Simulation summary

We ran MS1 on a neutral iridium antisite on the hafnium site in ScHfIrRh (space group F-43m) (32-atom simulation cell) and found that its density of electronic states g(E) within roughly 0.4 eV on either side of the Fermi level is 0.578 states/eV per atom.

We ran DFT-PBEsol on a neutral Pt vacancy (site 3 of 4) in V2Pt9Au (space group P4/mmm) (24-atom cell) and found that its density of electronic states g(E) within roughly 0.4 eV on either side of the Fermi level is 0.993 states/eV per atom, its spin polarization near the Fermi level is 13.50 % and its largest atomic spin magnetic moment is 0.607 μ_B.

We ran DFT (LDA) on a neutral Pd-on-Bi antisite in ZrPd6Bi (space group P4/mmm) (32-atom cell) and found that its density of electronic states g(E) within roughly 0.4 eV on either side of the Fermi level is 0.434 states/eV per atom.

We ran DFT-PBEsol on a substitutional silver impurity at the palladium site in β-PdCu (1 in every 16 substituted) and found that its density of electronic states g(E) within roughly 0.4 eV on either side of the Fermi level is 0.857 states/eV per atom.

We ran DFT-PBEsol on Ba5TaN4F2 (space group Cm) (remark: doubtful: it relaxed to a cell whose proportions differ from the given one's by over 8%) and found that its density of electronic states g(E) within roughly 0.4 eV on either side of the Fermi level is 0.252 states/eV per atom.

When Au5Ag (space group Cmmm) is calculated with BEEF-vdW (remark: doubtful), the density of electronic states g(E) within roughly 0.4 eV on either side of the Fermi level is 0.262 states/eV per atom.

We ran DFT-HSE06 on a substitutional lanthanum impurity at the hafnium site (13-fold site) in Hf5Te4 (space group I4/m) (doped with 20% lanthanum) and found that its density of electronic states g(E) within roughly 0.4 eV on either side of the Fermi level is 0.607 states/eV per atom.

As measured, Fe3Pt (Pm-3m) has an ordered moment of 2.7 μB (for Fe). We ran DFT-PBEsol on Fe3Pt (space group P63/mmc) and found that its density of electronic states g(E) within roughly 0.4 eV on either side of the Fermi level is 1.290 states/eV per atom, its spin polarization near the Fermi level is -26.88 % and its largest atomic spin magnetic moment is 2.622 μ_B.

We ran vdW-DF-cx on a substitutional tantalum impurity at the calcium site (next to 12 Al, 3 Ca and 1 La) in Ca3LaAl8 (space group R3m) (doped with 8.33% tantalum) and found that its density of electronic states g(E) within roughly 0.4 eV on either side of the Fermi level is 0.514 states/eV per atom.

When TaWN2 (space group Cmc21) is calculated with optB88-vdW, the density of electronic states g(E) within roughly 0.4 eV on either side of the Fermi level is 0.404 states/eV per atom.

We ran r²SCAN+D3(BJ) on a substitutional antimony impurity at the sulfur site (site 7 of 7) in Nb2W2S7Se (space group P3m1) (doped with 4.76% antimony) and found that its density of electronic states g(E) within roughly 0.4 eV on either side of the Fermi level is 0.364 states/eV per atom.

When a neutral magnesium antisite on the copper site in CaMg2Cu2 (space group C2/m) (45-atom simulation cell) is calculated with DFT-PBEsol, the density of electronic states g(E) within roughly 0.4 eV on either side of the Fermi level is 0.457 states/eV per atom.

We ran r²SCAN+SOC on a neutral Au vacancy (next to 12 Au) in Au4Ag (space group I4/mmm) (25-atom cell) and found that its density of electronic states g(E) within roughly 0.4 eV on either side of the Fermi level is 0.262 states/eV per atom.

We ran DFT (LDA) on ScHfAg4 (space group P4/mmm) and found that its density of electronic states g(E) within roughly 0.4 eV on either side of the Fermi level is 0.432 states/eV per atom.

We ran DFT-HSE06 on a neutral Mo vacancy in HfMoGa6 (space group P4/mmm) (32-atom cell) (remark: doubtful: the average over energy may be far from the value at the Fermi level itself, and can even change the other way) and found that its density of electronic states g(E) within roughly 0.4 eV on either side of the Fermi level is 0.215 states/eV per atom.

We ran DFT (LDA) on a substitutional bismuth impurity at the tellurium site (site 1 of 3) in Hf2TiSe3Te3 (space group P3m1) (1 in every 12 substituted) and found that its density of electronic states g(E) within roughly 0.4 eV on either side of the Fermi level is 0.342 states/eV per atom.